PBE+D3(BJ) run on Bi2PCl2I (Pmn21) finished: a = 4.151 angstrom, unit-cell parameter b = 10.83 angstrom, c = 8.208 angstrom, D_calc = 5.822 g/cm3, mean nearest-neighbour (NN) spacing = 2.748 angstrom, average layer-to-layer distance = 10.83 angstrom
GGA-PBE run on HgAl2S4 (P-42m, No. 111) finished: a = 5.250 angstrom, c = 5.902 angstrom
GGA-PBEsol run on Hf3Ti2N5 (R-3m, No. 166), substitutional Sn on the Ti site (SnTi), 16.7% Sn finished: a = 3.129 angstrom, c = 38.17 angstrom, mean dopant-site bond length (CN = 6) = 2.185 angstrom, volume change per atom = 2.266 %
GGA-PBEsol run on Al4As3Bi (P3m1, No. 156) finished: a = 4.118 angstrom, c = 13.59 angstrom
GGA-PBEsol run on antiperovskite Ca3SnO finished: a = 4.779 angstrom; vs observed: a = 4.827 Å (single crystal, 295 K, single-crystal X-ray diffraction)
LDA run on WMo2C3 (P-6m2), Hf substituting for W, 1 in 4 finished: a = 2.897 angstrom, c = 8.425 angstrom, mean dopant-site bond length (CN = 6) = 2.251 angstrom, volume change per atom = 1.587 %
GGA-PBE run on TaMoCN (P3m1) finished: a = 2.933 angstrom, c = 5.784 angstrom, D_calc = 11.67 g/cm3, mean nearest-neighbour (NN) spacing = 2.199 angstrom, minimum distance between any two atoms = 2.182 angstrom
GGA-PBEsol run on MgCo3O4 (P2/m, No. 10), substitutional Ni on the Co site (NiCo) (site 1 of 2), 1 in 12 finished: a = 3.011 angstrom, unit-cell parameter b = 2.885 angstrom, c = 8.267 angstrom, mean dopant-site bond length (CN = 6) = 2.064 angstrom, volume change per atom = 0.073 %
GGA-PBE run on beta-ZnP2 finished: a = 8.878 angstrom, unit-cell parameter b = 7.329 angstrom, c = 7.612 angstrom, ∠(a, c) of the conventional cell = 102.4 °; vs observed: a = 8.863, b = 7.288, c = 7.56 Å (on the paper's own axes)
GGA-PBEsol run on Na2SiO3 (Cmc2_1, No. 36) finished: a = 10.55 angstrom, unit-cell parameter b = 6.097 angstrom, c = 4.819 angstrom, D_calc = 2.616 g/cm3, mean nearest-neighbour (NN) spacing = 1.851 angstrom, average distance d_avg from Si to the 4 nearest atoms = 1.650 angstrom; vs observed: a = 10.43, b = 6.02, c = 4.81 Å (diffraction, on the paper's own axes), density 2.61 g/cm³ (orthorhombic, 293 K)
r²SCAN run on TiMoAl6 (C2/m, No. 12) finished: a = 9.231 angstrom, unit-cell parameter b = 3.775 angstrom, c = 7.622 angstrom
r²SCAN run on Li3NbS4 (P-43m, No. 215), substitutional As on the S site (AsS), 25% As finished: a = 6.111 angstrom, mean dopant-site bond length (CN = 4) = 2.724 angstrom
r²SCAN+D3(BJ) run on Hf2S2SeTe (P3m1), Y substituting for Hf (6-fold site), 1 in 8 finished: a = 3.763 angstrom, c = 12.34 angstrom, mean dopant-site bond length (CN = 6) = 2.741 angstrom, volume change per atom = 0.544 %
GGA-PBE run on 2H-AgGaO2 (P6_3/mmc, No. 194) finished: a = 3.039 angstrom, c = 12.52 angstrom
GGA-PBEsol run on HfCoNiSi2 (I-4m2, No. 119) finished: a = 3.683 angstrom, c = 9.646 angstrom
LDA run on LaB4C2 (P4/mmm, No. 123) finished: a = 4.145 angstrom, c = 3.712 angstrom
GGA-PBEsol run on Nb2CN (P-3m1, No. 164) finished: a = 3.013 angstrom, c = 5.428 angstrom, D_calc = 8.242 g/cm3, mean nearest-neighbour (NN) spacing = 2.198 angstrom, minimum distance between any two atoms = 2.190 angstrom
r²SCAN run on ZrTiSi4 (F222, No. 22), substitutional W on the Ti site (WTi), 25% W finished: a = 4.937 angstrom, unit-cell parameter b = 8.454 angstrom, c = 8.735 angstrom, mean dopant-site bond length (CN = 10) = 2.743 angstrom, volume change per atom = -1.080 %
GGA-PBE run on CaF2, (111) film, about 13 Å thick finished: a = 3.900 angstrom, mean nearest-neighbour (NN) spacing = 2.381 angstrom, vertical height h between the lowest and highest atoms = 11.19 angstrom
r²SCAN run on TiW7 (Cmmm, No. 65) finished: a = 3.167 angstrom, unit-cell parameter b = 4.490 angstrom, c = 17.91 angstrom, D_calc = 17.40 g/cm3, mean nearest-neighbour (NN) spacing = 2.736 angstrom, minimum distance between any two atoms = 2.729 angstrom
GGA-PBE run on AlIn3As4 (P-43m, No. 215), substitutional Zn on the Al site (ZnAl), 1 in 4 finished: a = 6.063 angstrom, mean dopant-site bond length (CN = 4) = 2.505 angstrom, volume change per atom = -0.110 %
GGA-PBEsol run on PdNiSi2 (Pmc2_1, No. 26) finished: a = 3.369 angstrom, unit-cell parameter b = 5.847 angstrom, c = 5.350 angstrom, D_calc = 6.972 g/cm3, mean nearest-neighbour (NN) spacing = 2.325 angstrom, minimum distance between any two atoms = 2.302 angstrom
r²SCAN run on CdZn3O4 (Pm, No. 6), substitutional Mg on the Zn site (MgZn) (site 1 of 3), 1 in 12 finished: a = 5.370 angstrom, unit-cell parameter b = 3.305 angstrom, c = 5.821 angstrom, mean dopant-site bond length (CN = 4) = 1.984 angstrom, volume change per atom = -0.032 %
GGA-PBEsol run on B2 CuPd (Pm-3m, No. 221), substitutional Ag on the Cu site (AgCu), 1 in 16 finished: a = 2.976 angstrom, mean dopant-site bond length (CN = 8) = 2.648 angstrom, volume change per atom = 1.329 %
rev-vdW-DF2 run on BN (P-6m2, No. 187) finished: a = 2.511 angstrom, c = 6.479 angstrom; vs observed: a = 2.504, c = 6.674 Å (α-BN, graphite type)
GGA-PBE run on sulvanite (Cu3VS4), substitutional Ti on the vanadium site (Ti_V), 1 in 4 finished: a = 5.456 angstrom, mean dopant-site bond length (CN = 4) = 2.282 angstrom, volume change per atom = 1.151 %
LDA run on SiGe (P3m1, No. 156) finished: a = 3.899 angstrom, c = 19.09 angstrom
GGA-PBE run on Ge2SiN4 (Cc, No. 9), substitutional Ga on the Ge site (GaGe) (site 1 of 2), 1 in 8 finished: a = 6.833 angstrom, unit-cell parameter b = 9.528 angstrom, c = 5.840 angstrom, mean dopant-site bond length (CN = 4) = 1.931 angstrom, volume change per atom = 0.795 %
GGA-PBE run on HfSiC2 (P3m1, No. 156), substitutional Ga on the Si site (GaSi) (site 1 of 2), 12.5% Ga finished: a = 3.342 angstrom, c = 11.09 angstrom, mean dopant-site bond length (CN = 4) = 2.109 angstrom, volume change per atom = 1.091 %
GGA-PBEsol run on CrSi2 (I4/mmm) finished: a = 3.052 angstrom, c = 7.478 angstrom, D_calc = 5.156 g/cm3, mean nearest-neighbour (NN) spacing = 2.450 angstrom, minimum distance between any two atoms = 2.436 angstrom; vs observed: CrSi2 (C40, P6222): density 4910 kg/m³, or 4.91 g/cm³
GGA-PBEsol run on In2GaAlS6 (R3, No. 146) finished: a = 6.305 angstrom, c = 17.12 angstrom
GGA-PBE run on rock-salt AgCl (Fm-3m), Hg substituting for Ag, 6.25% Hg finished: a = 5.636 angstrom, mean dopant-site bond length (CN = 6) = 2.993 angstrom, volume change per atom = 1.633 %